GGA-PBEsol run on intermetallic Mg4RhAu (P4/mmm) finished: bulk modulus = 69 GPa
GGA-PBEsol run on strontium calcium arsenide SrCa2As2 (P-3m1) finished: bulk modulus = 39 GPa
PET-MAD-S 1.6 (machine-learned potential) run on magnesium cadmium zinc selenide Mg4CdZnSe6 (P2/m) finished: bulk modulus = 67 GPa
GGA-PBEsol run on barium copper phosphide BaCu2P4 (I4/mmm) finished: bulk modulus = 89 GPa
GGA-PBEsol run on C1 N4 Nb4 W1 (P-6m2) finished: bulk modulus = 339 GPa
GGA-PBEsol run on SnN2 (Pa-3) finished: bulk modulus = 195 GPa [observed: bulk modulus = 219 GPa]
GGA-PBEsol run on scandium copper aluminum germanide Sc3CuAl3Ge2 (P-62m) finished: bulk modulus = 100 GPa
r2SCAN meta-GGA run on lanthanum cadmium silicide LaCdSi (P63/mmc) finished: bulk modulus = 71 GPa
GGA-PBEsol run on calcium scandium oxide Ca3Sc4O9 (R3) finished: bulk modulus = 143 GPa
PET-MAD-S 1.6 (machine-learned potential) run on C2 Ge1 Si3 (I-4m2) finished: bulk modulus = 163 GPa
HSE06+D3(BJ) run on silver gold sulfide AgAuS2 (C2/m) finished: bulk modulus = 46 GPa
PET-MAD-S 1.6 (machine-learned potential) run on Ag2 Se1 Te2 (C2/m) finished: bulk modulus = 56 GPa